How well do first-principles methods describe Sr2NI (R-3m)?

### Lattice constant a
| source | value | notes |
|---|---|---|
| DFT-PBE | 4.031 Å | calculated |
| DFT-PBEsol | 3.964 Å | calculated |
| DFT-HSE06 | 4.002 Å | calculated |
| experiment | 4.01 Å | diffraction |
| experiment | 4.005 Å | 150 K, diffraction |

### Lattice constant c
| source | value | notes |
|---|---|---|
| DFT-PBE | 23.48 Å | calculated |
| DFT-HSE06 | 23.3 Å | calculated |
| DFT-PBEsol | 23.07 Å | calculated |
| experiment | 23.114 Å | powder diffraction |
| experiment | 23.055 Å | 150 K, diffraction |

### Volume
| source | value | notes |
|---|---|---|
| PET-OMAD-S (machine-learned potential) | 26.02 Å³/atom | calculated |
| DFT-PBE | 27.53 Å³/atom | calculated |
| optB88-vdW | 26.98 Å³/atom | calculated |
| SevenNet-0 (machine-learned potential) | 27.56 Å³/atom | calculated |
| PBEsol+D3(BJ) | 25.14 Å³/atom | calculated |
| DFT-r2SCAN | 27.05 Å³/atom | calculated |
| HSE06+D3 | 25.46 Å³/atom | calculated |
| PET-OMat-S+D3(BJ) (machine-learned potential) | 26.39 Å³/atom | calculated |
| PET-OMat-S (machine-learned potential) | 27.52 Å³/atom | calculated |
| DFT (LDA) | 25.07 Å³/atom | calculated |
| PBE+D3(BJ) | 26.55 Å³/atom | calculated |
| DFT-PBEsol | 26.17 Å³/atom | calculated |
| DFT-HSE06 | 26.93 Å³/atom | calculated |
| CHGNet 0.3.0 (machine-learned potential) | 27.83 Å³/atom | calculated |
| experiment | 26.83 Å³/atom | diffraction |
| experiment | 26.69 Å³/atom | 150 K, diffraction |